Calculated properties

r²SCAN run on Li2GeF6 (space group P42/mnm) finished: calculated least direct gap = 7.25 eV
r²SCAN run on Y3BiO6 (space group R-3) finished: calculated least direct gap = 3.16 eV, calculated band gap with spin-orbit coupling = 2.73 eV
r²SCAN run on ZnCoON (space group P4/nmm) finished: calculated least direct gap = 0.85 eV
r2SCAN+rVV10 run on CaSn2N2 (space group #166) finished: calculated least direct gap = 1.60 eV, calculated band gap with spin-orbit coupling = 1.46 eV
r²SCAN run on Li3CuO3 (space group #136) finished: calculated least direct gap = 1.67 eV
r²SCAN run on Zn2GaTaN4 (space group #31) finished: calculated least direct gap = 3.12 eV, calculated band gap with spin-orbit coupling = 3.00 eV
r²SCAN run on BaRhF6 (barium hexafluoridorhodate(IV)) (space group #148) finished: calculated least direct gap = 0.52 eV
r2SCAN+rVV10 run on MgInGaSe4 (space group #82) finished: calculated least direct gap = 2.22 eV
r²SCAN run on YOF (space group Fddd) finished: calculated least direct gap = 5.69 eV; vs observed: YOF (R-3m): band gap 7.2 eV (powder)
r²SCAN run on monoclinic sodium metathioantimonite finished: calculated least direct gap = 1.25 eV, calculated band gap with spin-orbit coupling = 1.15 eV; vs observed: optical gap 1.73 eV (at room temperature, by diffuse reflectance, on a powder); NaSbS2 (alloy, Fm-3m): smallest direct gap 2.0 eV (film, optical absorption)
r²SCAN run on rhombohedral samarium oxide fluoride (remark: 4f levels left out) finished: calculated least direct gap = 5.14 eV
r²SCAN run on Sr7CaIr2O12 (space group #155) finished: calculated least direct gap = 0.21 eV